{"compound": "CuCl₂", "space_group": "Pnnm, no. 58", "method": "r2SCAN+rVV10", "remark": "the magnetic order is undecided", "largest atomic moment [μB]": 0.56, "magnetisation [T]": 0.00, "lead of parallel spins over the best other order [meV per magnetic atom]": 0.0, "experimental value": "CuCl2 (C2/m): ordered moment = 0.5 μB (for Cu, at 2 K, by neutron diffraction, on a powder)"}
{"compound": "La₂NiCoO₆", "space_group": "P2₁/c, no. 14", "method": "r2SCAN+U", "largest atomic moment [μB]": 1.85, "size of the spin polarisation at Fermi level [%]": 100, "lead of parallel spins over the best other order [meV per magnetic atom]": 32}